Computed values

Within HSE06, the (11-20) surface of Cs2TiCl3Br3 (R3m) (14.8 Å film) is found to have a CBM depth below vacuum of 4.35 eV.
Within r²SCAN+rVV10, an isolated sheet of Ge2Sb4SeTe7 (Cm) (2-layer) (remark: doubtful) is found to have a CBM depth below vacuum of 4.24 eV.
Within HSE06@PBE, the LiNbO3-type LiTaO3(11-20) surface (film 5.2 angstroms in thickness) is found to have a CBM depth below vacuum of 1.94 eV.
Within GGA-PBEsol, the Na4H3F(110) surface (P4/mmm) (film 7.1 angstroms in thickness) is found to have a CBM depth below vacuum of 0.77 eV.
An isolated sheet of 1T-SnSe2 (5-layer) was studied in PBE+D3(BJ), where its CBM depth below vacuum equals 5.30 eV. As measured, SnSe2 (P-3m1) has an electron affinity of 5.18 eV (n-type).
Within r²SCAN, an isolated sheet of WSSe (P3m1) (3-layer) (remark: doubtful) is found to have a CBM depth below vacuum of 5.32 eV.
Within rev-vdW-DF2, an isolated sheet of WMoTe4 (Pmmn) (1 layer thick) is found to have a CBM depth below vacuum of 3.89 eV.
Within PW91, a slab model of the (100) surface of InGaAlAs3 (t_film ≈ 8 Å, surface ∥ parent {100}_tet, P replacing the outermost As) is found to have a CBM depth below vacuum of 4.17 eV.
Within GGA-PBE, an isolated sheet of tetradymite-type Bi2Se2Te (1 layer thick) is found to have a CBM depth below vacuum of 4.72 eV.
Within optB88-vdW, a sheet of In3Se2S (Cm) (2 layers) is found to have a CBM depth below vacuum of 4.96 eV.
An isolated sheet of Sb3InGa2Se6Te3 was studied in GGA-PBEsol (remark: doubtful), where its CBM depth below vacuum equals 4.28 eV.
An isolated sheet of Sn7ZnO8 (Cm) (1 layer thick) was studied in PBE+D3(BJ) (remark: doubtful), where its CBM depth below vacuum equals 2.62 eV.
Within vdW-DF, the (11-20) surface of GaAlN2 (P3m1) (7.9 Å film) is found to have a CBM depth below vacuum of 3.46 eV.
the LiSi2N3(110) surface (Cmc2_1) (film 13.8 angstroms in thickness) was studied in WC, where its CBM depth below vacuum equals 1.76 eV.
Within LDA+SOC, an isolated sheet of 3R-MoSe2 (R3m) (1 layer thick) is found to have a CBM depth below vacuum of 4.03 eV.
The (110) surface of cubic KBH4 (F-43m) (9.5 Å film) was studied in RPBE+D3, where its CBM depth below vacuum equals 1.32 eV.
Va_S^0 in a sheet of SnS2 (36 atoms/cell) was studied in r²SCAN (remark: doubtful), where its CBM depth below vacuum equals 5.17 eV.
Within LDA, an isolated sheet of SnO is found to have a CBM depth below vacuum of 3.26 eV.
Within LDA, the MgSnN2(11-20) surface (R3m) (film 5.1 angstroms in thickness) is found to have a CBM depth below vacuum of 5.05 eV.
Within PBE0@PBE, the (10-10) surface of wurtzite GaN (P63mc) (5.6 Å film) is found to have a CBM depth below vacuum of 3.33 eV. As measured, it has an electron affinity of 4.06 eV ((10-10) face, scanning tunnelling spectroscopy in vacuum).
Within HSE06, the InSb(110) surface (film 11.4 angstroms in thickness) is found to have a CBM depth below vacuum of 3.73 eV. In experiments on it, the electron affinity is 4.59 eV (single crystal, (110) face, photoelectric threshold minus gap).
The (001) surface of AgO (P21/c) (10.7 Å film) was studied in PBE+D3(BJ), where its CBM depth below vacuum equals 5.76 eV.
Within GGA-PBEsol, the Sc2OSeTe(11-20) surface (R3m) (film 5.5 angstroms in thickness) is found to have a CBM depth below vacuum of 3.75 eV.
Within GGA-PBE, a sheet of B2CSe (R3m) (1 layer) (remark: doubtful) is found to have a CBM depth below vacuum of 3.23 eV.